DD-RSH-CAM predicts that InGa2P2As [I-4m2] (at 1.5 GPa) has a calculated minimum direct energy gap of 1.650 eV.
PBE0 gives SrLiP [P6̄m2] a calculated minimum direct energy gap of 2.421 eV.
LDA gives MgZrF6 [R-3] a calculated minimum direct energy gap of 6.882 eV.
mTASK gives Pb₄SeTe₃ [P4/mmm] (-1.5% biaxial strain in the (110) plane) a calculated minimum direct energy gap of 1.207 eV.
B3PW91 predicts that MgCd3O4 [P-43m] has a calculated minimum direct energy gap of 2.136 eV.
evGW@r²SCAN predicts that CaSrBr₄ [Cmmm] (on the lattice of SrCaCl4) has a calculated minimum direct energy gap of 8.184 eV.
HSE06 predicts that InGa4N5 [I-4m2] has a calculated minimum direct energy gap of 2.165 eV. In experiments on InGa4N5 (alloy, P63mc), the band gap is 2.58 eV (film, 51 nm, band-edge photoluminescence peak).
LDA predicts that ZnSiN2 [I-42d] (+2.4% biaxial strain in the (001) plane, other dimensions held) has a calculated minimum direct energy gap of 3.126 eV.
N12-SX predicts that Ge₄SeTe₃ [P4/mmm] has a calculated minimum direct energy gap of 0.356 eV.
r2SCAN predicts that Ag2O3 [Fdd2] has a calculated minimum direct energy gap of 0.835 eV.
HSE06 gives ZnCd₄STe₄ [R3m] (-1.5% biaxial strain in the (11-20) plane, other dimensions held) a calculated minimum direct energy gap of 1.203 eV, a strain energy per atom of 4.700 meV per atom and an avg. in-plane stress (+ = tension) of -1.618 GPa.
HSE06 predicts that CuLaMgP₂ [P3m1] has a calculated minimum direct energy gap of 1.845 eV.
GLLB-SC predicts that rhombohedral barium metatitanate (+2% biaxial strain in the (10-10) plane) has a calculated minimum direct energy gap of 4.804 eV. When unstrained BaTiO3 (P4mm) is measured, the smallest direct gap is 3.05 eV (298 K, optical absorption).
LC-ωPBE gives Sn₂ZnMgAs₄ [I4̄] a calculated minimum direct energy gap of 5.477 eV.
HSE06 gives Mg3HgSe4 [P-43m] (+1.6% biaxial strain in the (111) plane) a calculated minimum direct energy gap of 2.134 eV.
HSE06 gives BeZnSn2N4 [I-4] (on the lattice of BeZnGe2N4) a calculated minimum direct energy gap of 2.260 eV.
HSE06 gives beta-mercury(II) sulfide (-1% uniaxial strain along [001]) a calculated minimum direct energy gap of 0.389 eV, a strain energy per atom of 0.420 meV per atom and an axial stress under uniaxial loading (tensile positive) of -0.454 GPa. In the lab, HgS (F-43m) shows an optical gap of 0.54 eV (film, absorption edge from transmission and reflection).
PBE0 gives AuRbSe₂O₈ [P1̄] a calculated minimum direct energy gap of 4.585 eV.
BEEF-vdW gives KSbO2 [C2/c] a calculated minimum direct energy gap of 2.120 eV.
RS-DDH gives Mg₄Te₃Se [Amm2] a calculated minimum direct energy gap of 3.232 eV.
DD-r²SCANH gives ZnCdTe₂ [R3m] a calculated minimum direct energy gap of 1.768 eV.
r²SCANh gives gudmundite (FeSbS) a calculated minimum direct energy gap of 1.542 eV.
MVS gives LuNbO₄ (lutetium orthoniobate) [Pban] a calculated minimum direct energy gap of 4.289 eV.
GW (G0W0@HSE06) gives AlGaIn₃N₅ [R3m] (-1.5% biaxial strain in the (10-10) plane) a calculated minimum direct energy gap of 1.318 eV.